Calculated properties

Crystal & Space group & Method & c33 [GPa] & c44 [GPa] & c66 [GPa] & experimental value \\
\hline
B2 cesium chloride & - & optB88-vdW & 39.1 & 10.6 & 10.6 & C44 8 GPa (single crystal, 293 K, ultrasonic) \\
orthorhombic perovskite samarium scandate & - & revPBE & 267 & 78.0 & 95.0 & - \\
hcp Ho & P63/mmc & BLYP & 80.4 & 24.9 & 25.0 & C33 79.6 GPa (295 K, measured values compiled by Hearmon), C44 25.9 GPa (295 K, measured values compiled by Hearmon) \\
NaBrO3 & P213 & HSEsol & 59.7 & 17.8 & 17.8 & C44 15 GPa (cubic, single crystal, 298 K) \\
LiYF4 & I41/a & rev-vdW-DF2 & 161 & 40.1 & 23.1 & C33 156 GPa (tetragonal, single crystal, 298 K), C44 40.9 GPa (tetragonal, single crystal, 298 K), C66 17.7 GPa (tetragonal, single crystal, 298 K) \\
Fe2P & P-62m & r2SCAN+D3 & 356 & 136 & 120 & - \\
åkermanite (dicalcium magnesium disilicate) & - & LAK & 170 & 30.4 & 66.0 & C33 151 GPa (295 K, piezoelectric resonance), C44 30 GPa (295 K, piezoelectric resonance), C66 54 GPa (295 K, piezoelectric resonance) \\
Bi2Ge3O9 & P63/m & LAK & 80.3 & 34.7 & 41.6 & - \\